First-principles data

MgGeO3 in P21/m, +1.5% uniaxial strain along [010] by rev-vdW-DF2 → calculated band gap 2.88 eV; vs experimental value: unstrained MgGeO3 (Pbca): optical gap = 5.68 eV (polycrystal, 295 K, diffuse reflectance)
K3LuMn2O7 in P6_3/mmc by PBE+U → volume 17.7 Å³/atom
Fe3Mn2Ni3Pt4 in P2/m by HSE06 hybrid DFT (remark: not the ground state) → calculated band gap 0.00 eV
Ge2O8SiSn in Pmmm, -1% uniaxial strain parallel to [001] by MACE-MPA-0 (machine-learned potential) → energy relative to the unstrained cell 1.214 meV/atom, uniaxial stress, positive in tension -3.944 GPa
CsKCu2C4 in P4/mmm, +1.5% biaxial strain in the (001) plane, other dimensions held by HSEsol → calculated band gap 3.04 eV
NiP3Si2 in Cm, Imm2-type ordering by AM05 → density of states within about 0.4 eV of the Fermi level 0.259 states/eV per atom
H7SrTa in P2_1/m, at 9 GPa by HSEsol → calculated band gap 1.81 eV
mercury selenide in Pnma by DSH → calculated smallest direct gap 2.331 eV; vs experimental value: HgSe (F-43m): band gap = 0.0 eV (zero-gap material)
Ca2PbCl6 in P-31c by r2SCAN meta-GGA (remark: doubtful: it includes the strain energy of another functional's geometry) → energy relative to the P-31m order with 67% unlike pairs -0.420 meV/atom
AsB2P in I-42d, +0.8% uniaxial strain parallel to [001] by HSE06 hybrid DFT → calculated smallest direct gap 2.145 eV, hole mass (harmonic mean over directions) 0.265 m_e, energy relative to the unstrained cell 0.733 meV/atom, uniaxial stress, positive in tension 2.422 GPa
Ge2Os2Sc in I4/mmm by MACE-MPA-0 (machine-learned potential) → bulk modulus 157 GPa
ordered Si0.5Ge0.5 in Pmma by DFT (PBEsol) → energy relative to the P4322 order 0.057 meV/atom
iron digermanide in P4/mmm, non-spin-polarized by HSE06 hybrid DFT → density of states within about 0.4 eV of the Fermi level 0.267 states/eV per atom
PdRu8 in I4/mmm by GFN1-xTB (tight binding) → shear modulus (Hill average) 83.89 GPa, Young's modulus (Hill average) 216.6 GPa, elastic constant C11 224.4 GPa, elastic constant C12 161.3 GPa, elastic constant C13 123.0 GPa, elastic constant C33 292.1 GPa
Fe2Co3Zn in P-3m1 by DFT (PBEsol) → volume 11.0 Å³/atom
BaLuTe2Cl in P4/mmm by DFT (PBEsol) → elastic Debye temperature 201.8 K
AgAu15Sn4 in P4/mmm, in the Pd15AgSn4 lattice by HISS → calculated band gap 0.00 eV
Ni3O8 in R-3 by r2SCAN meta-GGA → density of states within about 0.4 eV of the Fermi level 0.282 states/eV per atom, spin polarisation near the Fermi level 90.42 %, largest spin moment on one atom 1.274 μB
Ga2S2Te in R-3m, -3% biaxial strain in the (0001) plane by HSE06+D3(BJ) → calculated band gap 0.00 eV
AlAu6Y2 in C2/m by r2SCAN meta-GGA → calculated band gap 0.00 eV
SrPdP6 in C2/m by SOGGA → formation energy -0.39 eV/atom
C3H9In in P4_2/n, at 3 GPa by rVV10 (remark: doubtful) → mean electron effective mass 1.00 m_e
Ga2O2Sn5Zr in Amm2 by r2SCAN meta-GGA (remark: doubtful) → density of states within about 0.2 eV of the Fermi level 0.314 states/eV per atom
tin diselenide in R-3m by r2SCAN+rVV10 → density 5.766 g/cm³, mean distance to the nearest neighbour 2.715 Å, lattice constant a 3.830 Å, lattice constant c 37.64 Å, mean distance from the Sn site to its 6 nearest neighbours 2.716 Å; vs experimental value: SnSe2 (trigonal, P-3m1): density = 6.01 g/cm³
MoO8V3 in P2/m by PET-OMat-S (machine-learned potential) (remark: doubtful: it relaxed to a cell whose proportions differ from the given one's by over 8%) → lowest optical phonon at the zone centre (negative if imaginary) 124.1 cm⁻¹
Al5CuMn2 in Amm2 by HSE06 hybrid DFT → calculated band gap 0.00 eV
NiTa7 in I4/mmm, at 1.5 GPa by MS-PBEl → volume 16.7 Å³/atom
Ba2GaZn in Imm2 by r2SCAN meta-GGA (remark: doubtful) → density of states within about 0.2 eV of the Fermi level 0.688 states/eV per atom
dinickel boride in I4/mcm, +1% uniaxial strain parallel to [001] by DFT (PBEsol) → density of states within about 0.2 eV of the Fermi level 0.601 states/eV per atom, energy relative to the unstrained cell 0.758 meV/atom, uniaxial stress, positive in tension 2.891 GPa
C2H12Tl2N2 in P21/c by r2SCAN+D3(BJ) (remark: doubtful) → lattice constant c 11.46 Å, β of the conventional cell 114.4 °
ordered BeBr1.5I0.5 in Cm, in the Be2Cl3I lattice by revM11 → calculated smallest direct gap 10.34 eV
AgNa2Cl3 in P-3m1, on the lattice of KNa2Cl3 by DFT (PBEsol) → elastic constant C11 20.98 GPa, elastic constant C12 19.65 GPa, elastic constant C13 8.14 GPa, elastic constant C33 29.99 GPa, elastic constant C44 -2.74 GPa